First-principles data

CHfNbS (P3m1, #156); r2SCAN meta-GGA; average volume per atom 14.3 Å³ per atom
Al2Cu6IrNi3 (P3m1, #156); PET-OMat-S (machine-learned potential); average volume per atom 12.1 Å³ per atom
MoO2PSr (P4/mmm, #123), at p = 4 GPa; mBEEF; average volume per atom 15.3 Å³ per atom
NaCuCdS2 (P3m1); r2SCAN meta-GGA; average volume per atom 20.0 Å³ per atom
Ge8Mg3O20Sr (Pm, #6); r2SCAN meta-GGA; average volume per atom 10.5 Å³ per atom
BaMgZn2 (R3m, #160), -2% axial strain in the [0001] direction; HSE06 hybrid DFT; average volume per atom 28.0 Å³ per atom
MoNb10 (C2/m, #12), at p = 8 GPa; HSE06 hybrid DFT; average volume per atom 16.9 Å³ per atom
Ga4Al2PSb5 (P3m1), +0.75% uniaxial strain along [1-100]; r2SCAN meta-GGA; average volume per atom 27.6 Å³ per atom
W (wolfram) (Fd-3m, #227), biaxially strained by +2.25% in the (001) plane; PET-OMat-S (machine-learned potential); average volume per atom 17.1 Å³ per atom [expt.: unstrained W (Im-3m): volume 15.85 Å³/atom (diffraction)]
Ge3Pb5 (Fmm2, #42); DFT (PBEsol); average volume per atom 33.8 Å³ per atom
La3CoGa5 (P-62m); PET-OMat-S (machine-learned potential); average volume per atom 22.1 Å³ per atom
S2SeSn5Te2 (R-3m, #166), biaxially strained by -0.8% in the (0001) plane; PET-OMAD-S (machine-learned potential); average volume per atom 26.8 Å³ per atom
C8H9NSe (P-1, #2), at p = 1.5 GPa; rVV10; average volume per atom 9.3 Å³ per atom
La6TiNbBi10 (P-31m), +0.5% biaxial strain in the (0001) plane; PET-OMAD-S (machine-learned potential); average volume per atom 29.0 Å³ per atom
AgBi2SnTe4 (P2/m, #10), at p = 4 GPa; r2SCAN meta-GGA; average volume per atom 29.1 Å³ per atom
L10 RhV; SCAN+rVV10; average volume per atom 13.2 Å³ per atom [expt.: volume 13.58 Å³/atom (diffraction)]
AgScSi2 (P4/nmm, #129); DFT (PBEsol); average volume per atom 16.4 Å³ per atom
BaCu2Pt3 (P6/mmm, #191), -2.4% axial strain in the [0001] direction; r²SCAN+SOC; average volume per atom 17.8 Å³ per atom
Ga5InP4Sb2 (P3m1, #156); r2SCAN meta-GGA; average volume per atom 23.9 Å³ per atom
AuGaHg2Te4 (I-4, #82); MACE-MPA-0 (machine-learned potential); average volume per atom 34.2 Å³ per atom
HfNbO6Pb2 (P4/mmm, #123), P4/mmm-ordered, unlike-pair fraction 67%; CHGNet 0.3.0 (machine-learned potential); average volume per atom 14.1 Å³ per atom
AlB2-type zirconium boride (P6/mmm, #191), -2% axial strain in the [1-100] direction; r2SCAN meta-GGA; average volume per atom 10.1 Å³ per atom [expt.: unstrained ZrB2 (P6/mmm): volume 10.18 Å³/atom (diffraction)]
AuPt5 (C2/m, #12), at p = 16 GPa; DFT (PBEsol); average volume per atom 14.6 Å³ per atom
SiO2 (silicon dioxide) (P21, #4); PET-OMAD-S (machine-learned potential); average volume per atom 15.3 Å³ per atom [expt.: SiO2 (P3221): volume 12.55 Å³/atom (diffraction)]
AsBiIn3Na2Rb (P3m1, #156); PET-MAD-S 1.6 (machine-learned potential); average volume per atom 34.3 Å³ per atom
Ni2Pt (P-3m1, #164); MACE-MPA-0 (machine-learned potential); average volume per atom 12.9 Å³ per atom
Ga2La (P6/mmm, #191), +1% axial strain in the [1-100] direction; DFT-LDA; average volume per atom 22.7 Å³ per atom [expt.: unstrained Ga2La (P6/mmm): volume 23.79 Å³/atom (diffraction)]
AuNi2Pt2Sc (Imm2, #44); HSE06 hybrid DFT; average volume per atom 14.9 Å³ per atom
ordered Si0.3Ge0.7 (I-4m2, #119), +0.8% axial strain in the [100] direction; Tersoff (force field); average volume per atom 21.9 Å³ per atom
AsC2Mn4Ni (P-6m2, #187), biaxially strained by -0.8% in the (11-20) plane; MACE-MPA-0 (machine-learned potential); average volume per atom 10.6 Å³ per atom
BiFeNa2O4 (P2/m, #10); DFT (PBEsol); average volume per atom 12.7 Å³ per atom
ordered Hf1.5Ti0.5Pt3 (Amm2, #38), biaxially strained by -1% in the (001) plane; PET-OMat-S (machine-learned potential); average volume per atom 17.2 Å³ per atom